Compound; Space group; Case; Theory; Remark; Result; lab value
Ga4AlSb5; Cm; Sn substituting for Sb (site 1 of 5), 1 in 15; DFT-r2SCAN; -; "calculated largest energy gap near the Fermi level 0.519 eV; calculated highest occupied to lowest unoccupied eigenvalue gap 0.000 eV"; Al0.2Ga0.8Sb (alloy, F-43m): band gap 0.94 eV (300 K, cast ingot, p-type 8.6e17 to 2.8e18 cm-3, optical)
WMoSe4; P-6m2; -; DFT (LDA); -; "calculated largest energy gap near the Fermi level 0.756 eV; calculated highest occupied to lowest unoccupied eigenvalue gap 0.756 eV"; Mo0.5W0.5Se2 (monolayer, P63/mmc): optical gap 1.65 eV (monolayer, 12 K, photoluminescence)
ordered Mg0.5Zn0.5O; P3m1, no. 156; neutral oxygen-site vacancy (VO) (next to 1 Mg and 3 Zn), periodic cell with 36 atoms; r2SCAN+D3(BJ); -; "calculated largest energy gap near the Fermi level 2.590 eV; calculated highest occupied to lowest unoccupied eigenvalue gap 2.590 eV"; Mg0.5Zn0.5O (alloy): band gap 4.5 eV (film)
CdHgS2; P3m1; Se substituting for S (next to 1 Cd and 3 Hg), 1 in 18; HSE06@PBE; -; "calculated largest energy gap near the Fermi level 1.074 eV; calculated highest occupied to lowest unoccupied eigenvalue gap 1.074 eV"; -
SnZn2SiN4; Pc, no. 7; aluminum atom occupying a zinc lattice site (AlZn) (site 1 of 2), with 25% aluminum; revTPSS; -; "calculated largest energy gap near the Fermi level 1.374 eV; calculated highest occupied to lowest unoccupied eigenvalue gap 0.000 eV"; -
Ge2Si; P-1, no. 2; -; LAK; -; "calculated largest energy gap near the Fermi level 0.919 eV; calculated highest occupied to lowest unoccupied eigenvalue gap 0.919 eV"; -
AlInB4N6; Cm, no. 8; germanium atom occupying a boron lattice site (GeB) (site 2 of 4), 1 out of 12; DFT-PBEsol; doubtful; calculated largest energy gap near the Fermi level 2.298 eV; -
ordered Ge0.625Si0.375; P3m1, no. 156; -; DFT-r2SCAN; -; "calculated largest energy gap near the Fermi level 0.541 eV; calculated highest occupied to lowest unoccupied eigenvalue gap 0.541 eV"; -
ordered Ge0.25Si0.75O2; Cmmm, no. 65; phosphorus atom occupying an oxygen lattice site (PO) (site 1 of 3), 1 out of 16; DFT-PBEsol; -; "calculated largest energy gap near the Fermi level 0.692 eV; calculated highest occupied to lowest unoccupied eigenvalue gap 0.692 eV"; -
ordered Ga0.75Al0.25N; P-43m, no. 215; tin atom occupying a gallium lattice site (SnGa), with 16.7% tin; PBE+D3; -; "calculated largest energy gap near the Fermi level 1.668 eV; calculated highest occupied to lowest unoccupied eigenvalue gap 0.000 eV"; Ga0.75Al0.25N (alloy, amorphous): optical gap 4.1 eV (film, from transmission cutoff near 300 nm, UV-visible transmission)
ordered CdTe0.5S0.5; P-4m2, no. 115; neutral tellurium-site vacancy (VTe), periodic cell with 32 atoms; DFT-PBE; -; "calculated largest energy gap near the Fermi level 0.913 eV; calculated highest occupied to lowest unoccupied eigenvalue gap 0.913 eV"; -
W3MoS2Se6; P3m1; -; optB88-vdW; -; "calculated largest energy gap near the Fermi level 0.563 eV; calculated highest occupied to lowest unoccupied eigenvalue gap 0.563 eV"; -
silver bismuth sulfide (AgBiS2); R-3m, no. 166; neutral interstitial silver (Ag_i), periodic cell with 28 atoms; DFT-PBEsol; -; "calculated largest energy gap near the Fermi level 0.261 eV; calculated highest occupied to lowest unoccupied eigenvalue gap 0.000 eV"; undoped AgBiS2 (phase not stated): band gap 0.9 eV (reflectivity)
ordered Al0.4Ga0.6As; Cm, no. 8; titanium atom occupying an aluminum lattice site (TiAl) (site 2 of 2), 1 out of 6; HSE03; doubtful; calculated largest energy gap near the Fermi level 1.031 eV; Al0.4Ga0.6As (alloy, F-43m): band gap 1.92 eV (film, 296 K, band-edge photoluminescence peak energy, composition by AES)
rock salt KCl; Fm-3m, no. 225; sodium atom occupying a potassium lattice site (NaK), 1 out of 16; HSE06@PBE; -; "calculated largest energy gap near the Fermi level 6.545 eV; calculated highest occupied to lowest unoccupied eigenvalue gap 6.545 eV"; undoped KCl (rock-salt, Fm-3m): band gap 8.5 eV (approximate)
ordered Ga0.5Al0.5N; P3m1, no. 156; -; PW91; -; "calculated largest energy gap near the Fermi level 2.778 eV; calculated highest occupied to lowest unoccupied eigenvalue gap 2.778 eV"; -
TiGeO4; Cmmm, no. 65; neutral oxygen-site vacancy (VO) (next to 1 Ge and 2 Ti), periodic cell with 24 atoms; DFT-HSE06; -; "calculated largest energy gap near the Fermi level 2.368 eV; calculated highest occupied to lowest unoccupied eigenvalue gap 2.368 eV"; -
Mo3WS6Se2; Pm, no. 6; bismuth atom occupying a sulfur lattice site (BiS) (site 1 of 6), with 8.33% bismuth; PBE+D3(BJ); doubtful: the moment doesn't fit the electron count, so bands are partly filled on this k-mesh; "calculated largest energy gap near the Fermi level 0.639 eV; calculated highest occupied to lowest unoccupied eigenvalue gap 0.000 eV"; -
yttrium lutetium tantalum oxide (YLuTa2O8); C2, no. 5; tungsten atom occupying a tantalum lattice site (WTa) (site 1 of 2), 1 out of 4; PBE0; -; "calculated largest energy gap near the Fermi level 2.904 eV; calculated highest occupied to lowest unoccupied eigenvalue gap 2.567 eV; total spin moment m_s of the cell 1 μ_B; largest on-site spin moment 0.764 μ_B"; -
H2ZnSiO4; Pm; Sb substituting for Si, 1 in 4; DFT-PBE; -; "calculated largest energy gap near the Fermi level 1.946 eV; calculated highest occupied to lowest unoccupied eigenvalue gap 0.000 eV"; -
NaSi2N3; Cmc21; -; DFT-HSE06; -; "calculated largest energy gap near the Fermi level 5.806 eV; calculated highest occupied to lowest unoccupied eigenvalue gap 5.806 eV"; -
Al2PAs; R3m; neutral P vacancy, 28-atom cell; PBE+D3; -; "calculated largest energy gap near the Fermi level 0.919 eV; calculated highest occupied to lowest unoccupied eigenvalue gap 0.000 eV"; -
ordered Hf0.25Zr0.75O2; I-42m, no. 121; -; HSEsol; -; "calculated largest energy gap near the Fermi level 5.729 eV; calculated highest occupied to lowest unoccupied eigenvalue gap 5.729 eV"; -
ordered Zn0.25Cd0.75S; Cm, no. 8; -; mBJ; -; "calculated largest energy gap near the Fermi level 2.787 eV; calculated highest occupied to lowest unoccupied eigenvalue gap 2.787 eV"; -